{"compound": "Rb₂SrPbCl₆", "space_group": "P2₁/c, monoclinic", "method": "r2SCAN+rVV10", "volume [A^3/atom]": 32.5}
{"compound": "Cs₂H₂SiP₄O₁₄", "space_group": "P1̄, triclinic", "method": "r²SCAN", "volume [A^3/atom]": 14.6, "experimental value": "volume = 14.38 Å³/atom (diffraction)"}
{"compound": "AgPuCl₆", "space_group": "R3̄, rhombohedral", "method": "r2SCAN+rVV10", "volume [A^3/atom]": 26.0}
{"compound": "Ba₂In₅Ge₃", "space_group": "P4̄m2, tetragonal", "method": "r²SCAN", "volume [A^3/atom]": 27.8}